Computed values

* Ru2WTi [Pmma, No. 51], in the unit cell of TiTaRu2: r2SCAN DOS within ~0.2 eV of E_F 0.598 states/eV per atom
* Cd2Li [P6/mmm, No. 191]: PBEsol mass density 6.454 g/cc, nearest-neighbor distance averaged over all atoms 2.843 Å, lattice parameter along the a axis 4.839 Å, c 2.941 Å, average of the 11 shortest interatomic distances from the Cd site 3.019 Å
* Hg2CdS3 [Cm, No. 8]: Stillinger-Weber (force field) (remark: without LO-TO splitting) maximum zone-center phonon frequency (no LO-TO splitting) 363 cm-1
* sylvanite AgAuTe4, uniaxial strain ε = -0.75% along [010]: PET-OMAD-S+D3(BJ) (machine-learned potential) (remark: doubtful: it relaxed to a cell whose proportions differ from the given one's by over 8%) ΔE vs. the undeformed cell 0.239 meV/atom, uniaxial stress (tension positive) -0.367 GPa
* NbSi4C3Ge2 [P3m1, No. 156], pressure: 6 GPa: SevenNet-l3i5 (machine-learned potential) volume 13.5 Å³ per atom
* CdTi4P4S [I4/mmm], at 8 GPa: PBEsol volume change -7.757 %
* ordered GaP0.2As0.8 [R3m, No. 160]: TPSS calculated smallest direct gap 0.812 eV; vs measured: GaP0.2As0.8 (alloy, F-43m): band gap 1.67 eV (polycrystal, 1e+17 carriers per cm³, 300 K, direct, electroreflectance)
* Ga3Co [P42/mnm, No. 136], uniaxial strain ε = -1% along [100]: PBE c 6.512 Å, mass density 7.005 g/cc, nearest-neighbor distance averaged over all atoms 2.372 Å, smallest first-neighbour distance of gallium 2.359 Å, longest Ga–neighbour distance in the first coordination sphere 2.906 Å, average strain perpendicular to the loading direction 0.286 %; vs measured: unstrained Ga3Co (P42/mnm): a = 6.23, c = 6.431 Å
* HfSn3O8 [P-4m2]: HSE06@PBE calculated smallest direct gap 2.988 eV
* Ti2WHfO8 [Cmm2, No. 35]: PBE (remark: doubtful: it includes the strain energy of another functional's geometry) formation enthalpy -2.77 eV per atom
* Al3P2As [P3m1, No. 156]: PBEsol second-order elastic constant C13 43.71 GPa, second-order elastic constant C33 157.7 GPa, second-order elastic constant C44 38.37 GPa, polycrystalline Poisson's ratio ν (Hill average) 0.274, H_V (empirical estimate) 6.584 GPa, polycrystalline P-wave velocity 7.022 km/s
* NbTa2N3 [R32, No. 155], -1.6% (10-10) biaxial strain: r2SCAN min. optical phonon freq. at Γ (imag. as negative) 221.1 cm-1
* lithium hexafluoroplatinate(IV) [P42/mnm, No. 136], +3% (001) biaxial strain: PBEsol static ε_r 6.8
* Ti2FeS2Se2 [C2/m, No. 12], pressure: 5 GPa: r²SCAN+rVV10 DOS within ~0.2 eV of E_F 0.487 states/eV per atom
* Nb2ZrHfN4 [P2/m, No. 10], -1.6% (001) biaxial strain: PBEsol calculated E_g 0.00 eV
* MoW2Si6 [C222, No. 21], +1.5% biaxial strain in (100), no Poisson relaxation: PBEsol ΔE vs. the undeformed cell 10.34 meV/atom, mean in-plane normal stress in the tension-positive convention 8.123 GPa
* InGaAlN3 [Cm], +2.4% uniaxial strain along [100], other dimensions held: PBE ΔE vs. the undeformed cell 6.245 meV/atom, uniaxial stress (tension positive) 6.663 GPa
* Cr2CN [P4/mmm]: SevenNet-l3i5 (machine-learned potential) (remark: not the ground state) volume 8.8 Å³ per atom
* Pb2SnTiO6 [P4mm]: PBEsol+U m_e* 0.40 m0
* ordered Cd0.5Hg0.5S [P3m1, No. 156], +2.4% (10-10) biaxial strain: LDA calculated E_g 0.00 eV
* VTaO4 [Cmmm, No. 65]: r²SCAN+rVV10 (remark: doubtful: it includes the strain energy of another functional's geometry) formation enthalpy -2.96 eV per atom
* ordered In0.5Ga0.5P [P3m1, No. 156], -2.4% (0001) biaxial strain: GFN1-xTB (tight binding) ΔE vs. the undeformed cell 12.92 meV/atom, mean in-plane normal stress in the tension-positive convention -3.696 GPa
* ordered Sn0.5Si0.5C [R3m, No. 160]: LDA second-order elastic constant C33 406.4 GPa, second-order elastic constant C44 105.2 GPa
* InMgRbP2 [P-4m2, No. 115]: PBE m_e* 0.19 m0